Calculated properties

Experiment gives unstrained KCrO2 (R-3m) a volume of 11.97 Å³/atom (diffraction). Calculations on KCrO2 in C2/m (+1% biaxial strain in the (100) plane) with PET-OMat-S (machine-learned potential) yield a volume per atom of 12.8 Å³ per atom. With PET-MAD-S 1.6 (machine-learned potential), we obtain for rhombohedral LaN5Y4 in R-3m (-1% biaxial strain in the (0001) plane) a volume per atom of 15.2 Å³ per atom. Calculations on Na4SSe in P4/mmm (+2% biaxial strain in the (001) plane) with PET-MAD-S 1.6 (machine-learned potential) yield a volume per atom of 25.1 Å³ per atom. Calculations on orthorhombic Al2CoNi in Cmcm (-1% biaxial strain in the (001) plane) with EAM (force field) yield a volume per atom of 13.0 Å³ per atom. Calculations on orthorhombic CaHf2O6Pb in Pmm2 with GGA-PBEsol yield a volume per atom of 13.8 Å³ per atom. With DFT-LDA, we obtain for Al2NBr in P-6m2 a volume per atom of 18.4 Å³ per atom. With PET-OMat-S (machine-learned potential), we obtain for orthorhombic CoFeNi2 in Pmm2 (-2% biaxial strain in the (001) plane) a volume per atom of 10.8 Å³ per atom. Calculations on Co3PO4F3 in R3 with GGA-PBE yield a volume per atom of 14.9 Å³ per atom. With GFN1-xTB (tight binding), we obtain for monoclinic GeN8Si5 in Pm (-0.8% biaxial strain in the (100) plane) a volume per atom of 11.5 Å³ per atom. Calculations on orthorhombic O4SiTi in Cmmm (-1% uniaxial strain along [001]) with DFT-LDA yield a volume per atom of 8.8 Å³ per atom. With DFT-LDA, we obtain for rhombohedral Al2AsSb in R3m a volume per atom of 25.6 Å³ per atom. With LDA+U, we obtain for orthorhombic HfO4Sn in Pmmn (at 8 GPa) a volume per atom of 10.6 Å³ per atom.